DFT results

According to r²SCAN+rVV10, ThH2Cl2 (R-3m) has a main component V_zz of the EFG tensor at Th of 35.4 ×10²¹ V/m², a Th-site field-gradient asymmetry parameter of 0.00, a magnitude of e²qQ/h at the Th site of 2660 MHz, a frequency of the uppermost Th NQR line of 798 MHz, a main component V_zz of the EFG tensor at H of -0.56 ×10²¹ V/m² and a H-site field-gradient asymmetry parameter of 0.00.
At the r2SCAN meta-GGA level, Ti4VN5 (C2/m) shows a ⟨V_Bader⟩(Ti) of 7.6 Å^3, a ⟨V_Bader⟩(V) of 8.1 Å^3 and a ⟨V_Bader⟩(N) of 11.1 Å^3.
At the r2SCAN meta-GGA level, ScFePH (P4/nmm) shows a wavelength of the dip in reflectivity of 400 nm and a reflectivity at the bottom of the spectral dip of 32 %.
At the r2SCAN meta-GGA level, Nd3NiAlS7 (P63) shows a ⟨q_Bader⟩(Nd) of 1.99 e, a ⟨q_Bader⟩(Ni) of 0.82 e, a ⟨q_Bader⟩(Al) of 2.36 e and a ⟨q_Bader⟩(S) of -1.31 e.
According to r2SCAN meta-GGA, Pu3Au4Zn2 (C2/m) has a shortest Au–Zn bond length of 2.60 Å and a shortest Pu–Au bond length of 3.08 Å.
At the r²SCAN+rVV10 level, Rb2Sb4S7 (P-1) shows an average volume per atom of 30.3 A^3/atom. Measurements on Rb2Sb4S7 (P21/c) find a volume of 28.39 Å³/atom (diffraction).
According to r2SCAN meta-GGA, Ba2Ag6InAl (C2/m) has a width of the photon-energy range with hyperbolic dispersion of 0.00 eV and a ⟨ε_2^inter⟩ (800–2500 nm) of 40.
At the r²SCAN+rVV10 level, Ra2AsBr (R-3m) shows a ⟨q_Bader⟩(Ra) of 1.40 e, a ⟨q_Bader⟩(As) of -1.92 e and a ⟨q_Bader⟩(Br) of -0.87 e.